crystal, space group, theory, mean atomic volume [Å3/atom], experiment
BN, F-43m, PET-OMAD-S (machine-learned potential), 5.9, volume = 5.91 Å³/atom (diffraction)
ScAlO3, R3c, PBE, 10.1, ScAlO3 (Pnma): volume = 9.30 Å³/atom (diffraction)
orthorhombic Al18Ta4WTi, No. 65, PBEsol, 15.4, -
trigonal Ga2PSb, No. 156, MACE-MPA-0 (machine-learned potential), 25.5, -
cubic PbSn3S4, No. 221, PBEsol, 24.2, -
cubic antiperovskite Ba3NBi, -, PET-OMAD-S (machine-learned potential), 33.0, -
triclinic Re3S4Cl, No. 2, PBE+D3(BJ), 20.0, -
orthorhombic NbAlBa2O6, No. 25, TPSS, 13.1, -